| Crystal | Symmetry | lab value | Theory | Remark | Result |
|---|---|---|---|---|---|
| orthorhombic Cs2HgSe2 (cesium mercury selenide) | Pbam, no. 55 | a = 8.185, b = 10.33, c = 4.711 Å (single crystal, 100 K, single-crystal X-ray diffraction, on the paper's own axes) | PBEsol | - | length of lattice vector a 8.188 Å; lattice parameter b 10.281 Å; c lattice constant 4.720 Å |
| β-selenium(IV) chloride | - | - | PBE0 | it relaxed far from the starting structure | length of lattice vector a 18.525 Å; lattice parameter b 9.972 Å; c lattice constant 18.835 Å; β angle 123.87 ° |
| rutile (titanium(IV) oxide) | - | a = 4.594, c = 2.959 Å (rutile) | vdW-DF3-opt2 | - | length of lattice vector a 4.608 Å; c lattice constant 2.953 Å |
| hexagonal Zr5Pb3 intermetallic | P63/mcm, no. 193 | a = 8.529, c = 5.852 Å (diffraction) | PBEsol | - | length of lattice vector a 8.549 Å; c lattice constant 5.798 Å |
| rhombohedral AsI3 (arsenous iodide) | R-3, no. 148 | a = 7.193, c = 21.372 Å | rev-vdW-DF2 | it relaxed far from the starting structure | length of lattice vector a 7.127 Å; c lattice constant 20.143 Å |
| dhcp lanthanum metal | P63/mmc, no. 194 | a = 3.76 Å (hcp) | MS2 | - | length of lattice vector a 3.722 Å; c lattice constant 11.895 Å |
| elpasolite caesium silver antimony chloride | - | a = 10.664 Å (213 K, diffraction) | rev-vdW-DF2 | - | length of lattice vector a 10.668 Å |
| orthorhombic CsB3O5 (caesium triborate) | P212121, no. 19 | a = 6.18, b = 8.48, c = 9.17 Å (diffraction, on the paper's own axes) | r2SCAN0 | - | length of lattice vector a 5.999 Å; lattice parameter b 8.438 Å; c lattice constant 9.603 Å |
| rhombohedral RbTbSe2 (rubidium terbium selenide) | R-3m, no. 166 | a = 4.22, c = 23.631 Å (153 K, X-ray diffraction) | vdW-DF-cx | - | length of lattice vector a 4.190 Å; c lattice constant 23.700 Å |
| orthorhombic germanium(II) sulfide | Pnma, no. 62 | a = 10.494, b = 3.642, c = 4.305 Å (orthorhombic layered, single crystal, 300 K, single-crystal XRD, on the paper's own axes) | PBE | - | length of lattice vector a 10.783 Å; lattice parameter b 3.665 Å; c lattice constant 4.460 Å |
| monoclinic B2O10Pb4S | P21/c, no. 14 | - | r2SCANh | - | length of lattice vector a 6.982 Å; lattice parameter b 15.880 Å; c lattice constant 9.553 Å; β angle 109.63 ° |
| orthorhombic CaTaO2N (calcium tantalum oxynitride) | Pmc21, no. 26 | - | BLYP | - | length of lattice vector a 7.905 Å; lattice parameter b 5.647 Å; c lattice constant 5.789 Å |
| monoclinic Re4Si7 (rhenium silicide) | Cm, no. 8 | - | MS2 | - | length of lattice vector a 23.077 Å; lattice parameter b 3.128 Å; c lattice constant 8.286 Å; β angle 92.69 ° |
| AlCTa2 MAX phase | - | a = 3.07, c = 13.8 Å (MAX phase) | HSE06 | - | length of lattice vector a 3.081 Å; c lattice constant 13.857 Å |
| rhombohedral samarium metal | - | a = 3.629, c = 26.207 Å (rhombohedral, ABABCBCAC stacking, 298 K, hexagonal axes) | RPBE | - | length of lattice vector a 3.715 Å; c lattice constant 26.741 Å |
| monoclinic CsCdInTe3 (cesium cadmium indium telluride) | C2/c, no. 15 | - | revPBE+D3 | it relaxed far from the starting structure | length of lattice vector a 12.535 Å; lattice parameter b 12.534 Å; c lattice constant 24.466 Å; β angle 100.57 ° |
| cubic Pd2ZrGa intermetallic | Fm-3m, no. 225 | a = 6.375 Å (polycrystal, powder XRD) | r2SCAN+D4 | - | length of lattice vector a 6.395 Å |
| K3B6O10Cl | R3m | a = 10.075, c = 8.864 Å (296 K, diffraction) | rVV10 | - | length of lattice vector a 10.128 Å; c lattice constant 8.851 Å |
| CsNbB2O6 | Pmn21 | a = 7.527, b = 3.988, c = 9.717 Å (diffraction, on the paper's own axes) | BLYP | - | length of lattice vector a 7.662 Å; lattice parameter b 4.156 Å; c lattice constant 9.952 Å |
| orthorhombic Rb2CuVS4 (rubidium copper vanadium sulfide) | Fddd, no. 70 | a = 5.448, b = 13.31, c = 23.431 Å (X-ray diffraction, on the paper's own axes) | r2SCAN+D3 | - | length of lattice vector a 5.403 Å; lattice parameter b 13.220 Å; c lattice constant 23.167 Å |
| Sr2YTaO6 | P21/c | - | r2SCAN | - | length of lattice vector a 5.808 Å; lattice parameter b 5.883 Å; c lattice constant 10.069 Å; β angle 125.03 ° |
| α-InCl | P213 | a = 12.368 Å (cubic) | optB88-vdW | - | length of lattice vector a 12.379 Å |
| orthorhombic BrCsI2Pb | Pnma, no. 62 | - | AM05 | - | length of lattice vector a 9.002 Å; lattice parameter b 11.707 Å; c lattice constant 8.694 Å |
| cadmium iron oxide spinel ferrite | - | a = 8.73 Å (spinel, 293 K) | B3LYP | - | length of lattice vector a 8.791 Å |